Formula; Symmetry; Case; Theory; Remark; Result; lab value
La7Au3; P6_3mc; -; r2SCAN; the magnetic order is undecided; net spin moment 0.07 Bohr magnetons per atom; -
Pd17Se15; Pm-3m; (100) surface; r2SCAN; -; adsorption energy of intact CH4 (r²SCAN) -0.24 eV; -
Li3AgZn2In2Al2S10(01-1) slab; P1; -; r2SCAN+rVV10; may be polar; surface energy σ 0.73 J/m²; -
Ruddlesden-Popper Sr2TiO4; -; -; r2SCAN; -; electronic contribution to the dielectric constant from r2SCAN 4.55; electronic permittivity 4.5 (powder, infrared reflectivity fit)
Ac2AgPO2; R3m; -; r2SCAN; -; formation energy from the elements -2.39 eV/atom; -
TaNiB; Pnma; -; r2SCAN; -; net spin moment 0.00 Bohr magnetons per atom; -
Hf2TiO6; P2_1/c; -; r2SCAN; -; mean atomic volume 11.1 Å³ per atom; -
norsethite BaMg(CO3)2; R-3c; -; r2SCAN; -; "energy gain upon hole self-trapping 0.90 eV; STH level depth 2.17 eV"; -